IrNaTe$_{2}$ (P6$_{3}$/mmc), ε$_{biax}$ = -1.5% in the (0001) plane; HSE06 hybrid DFT (remark: without LO-TO splitting); top optical phonon: 199 cm-1
MgRaPH (P3m1), ε$_{biax}$ = -1% in the (0001) plane; PET-MAD-S 1.6+D3(BJ) (machine-learned potential) (remark: without LO-TO splitting); top optical phonon: 1078 cm-1
PbSc (Cmcm); DFT (PBEsol) (remark: without LO-TO splitting); top optical phonon: 205 cm-1
ZnHgMg$_{2}$Te$_{4}$ (Pmm2), ε$_{biax}$ = +0.8% in the (100) plane; r2SCAN meta-GGA (remark: without LO-TO splitting); top optical phonon: 259 cm-1
Cu2ZnGeTe4 (I-42m), -0.75% uniaxial strain along [100]; PET-MAD-S 1.6 (machine-learned potential) (remark: without LO-TO splitting); top optical phonon: 220 cm-1
Pd$_{3}$Sc$_{2}$Mg (P4/mmm), +2.4% axial strain in the [110] direction; DFT (PBEsol) (remark: without LO-TO splitting); top optical phonon: 287 cm-1
Zn$_{4}$CdS$_{3}$Te$_{2}$ (R3m), ε$_{biax}$ = +0.75% in the (11$\bar{2}$0) plane; HSE06 hybrid DFT (remark: without LO-TO splitting); top optical phonon: 326 cm-1
ZnS (P3m1); Stillinger-Weber (force field) (remark: without LO-TO splitting); top optical phonon: 473 cm-1; vs experiment: ZnS (F-43m): highest zone-centre phonon = 277 cm⁻¹ (Raman scattering at room temperature)
MgLa2Al (Fm-3m); SG4 (remark: without LO-TO splitting); top optical phonon: 208 cm-1
Ga$_{3}$InAsSb$_{3}$ (Cm); HSE06 hybrid DFT (remark: without LO-TO splitting); top optical phonon: 166 cm-1
Ca$_{2}$TeI$_{2}$ (R$\bar{3}$m), in the unit cell of Sr$_{2}$TeI$_{2}$; r2SCAN+rVV10 (remark: without LO-TO splitting); top optical phonon: 201 cm-1
S1 Se1 Te2 Zn4 (R3m); DFT (PBEsol) (remark: without LO-TO splitting); top optical phonon: 303 cm-1
VB2 (R-3m), +0.8% uniaxial strain along [0001]; r2SCAN meta-GGA (remark: without LO-TO splitting); top optical phonon: 992 cm-1
Ba2CdIn2O6 (C2/m); r2SCAN meta-GGA (remark: without LO-TO splitting); top optical phonon: 665 cm-1
AlAuS$_{2}$ (Pccm); PET-OMat-S+D3(BJ) (machine-learned potential) (remark: without LO-TO splitting); top optical phonon: 503 cm-1
B3Al2As4Sb (R3m); PET-OMat-S (machine-learned potential) (remark: without LO-TO splitting); top optical phonon: 658 cm-1
SiO$_{2}$ (silicon(IV) oxide) (Pna2$_{1}$); HSE06 hybrid DFT (remark: without LO-TO splitting); top optical phonon: 1222 cm-1; vs experiment: SiO2 (rutile (stishovite), P42/mnm): highest zone-centre phonon = 967 cm⁻¹ (Raman scattering)
CdFeRhSc (F$\bar{4}$3m); r2SCAN meta-GGA (remark: doubtful: the run may have ended in a false, metastable or unconverged electronic or spin state; without LO-TO splitting); top optical phonon: 237 cm-1
Pb2CaSnTe4 (P2/m); r2SCAN meta-GGA (remark: without LO-TO splitting); top optical phonon: 167 cm-1
Ag$_{5}$BrI$_{4}$ (I4/mmm), ε$_{biax}$ = +2% in the (110) plane; r2SCAN meta-GGA (remark: without LO-TO splitting); top optical phonon: 110 cm-1
NiWTi$_{2}$ (Fm$\bar{3}$m); EAM (force field) (remark: without LO-TO splitting); top optical phonon: 247 cm-1
KF (potassium fluoride) (P6$_{3}$/mmc); DFT (PBEsol) (remark: without LO-TO splitting); top optical phonon: 210 cm-1; vs experiment: KF (Fm-3m): highest zone-centre phonon = 185.8 cm⁻¹
Al$_{4}$PN$_{2}$Sb (P$\bar{4}$m2); DFT-LDA (remark: without LO-TO splitting); top optical phonon: 659 cm-1
In2AlGaSe4 (I-42m); PET-MAD-S 1.6 (machine-learned potential) (remark: without LO-TO splitting); top optical phonon: 391 cm-1
YSc$_{2}$N$_{3}$ (Cmcm); DFT (PBEsol) (remark: without LO-TO splitting); top optical phonon: 579 cm-1
Bi$_{3}$AgS$_{6}$ (P$\bar{1}$), -1.6% axial strain in the [010] direction; optPBE-vdW (remark: without LO-TO splitting); top optical phonon: 318 cm-1
Al$_{2}$CdSeTe$_{3}$ (P1); MACE-MPA-0 (machine-learned potential) (remark: without LO-TO splitting); top optical phonon: 324 cm-1
AuNiBa$_{2}$As$_{2}$ (P$\bar{6}$m2); PET-OMat-S (machine-learned potential) (remark: without LO-TO splitting); top optical phonon: 180 cm-1
SnPb$_{2}$SrO (P4/mmm), in the unit cell of Ba$_{2}$SrSnO; MACE-MPA-0 (machine-learned potential) (remark: without LO-TO splitting); top optical phonon: 176 cm-1
Cd$_{3}$PdIr$_{2}$ (Cmmm); SevenNet-0 (machine-learned potential) (remark: without LO-TO splitting); top optical phonon: 178 cm-1
Hf2TiSiC4 (P3m1); r2SCAN meta-GGA (remark: without LO-TO splitting); top optical phonon: 768 cm-1
Sc$_{4}$PSe$_{3}$ (Pm$\bar{3}$m), ε$_{biax}$ = -1% in the (111) plane; HSE06 hybrid DFT (remark: without LO-TO splitting); top optical phonon: 301 cm-1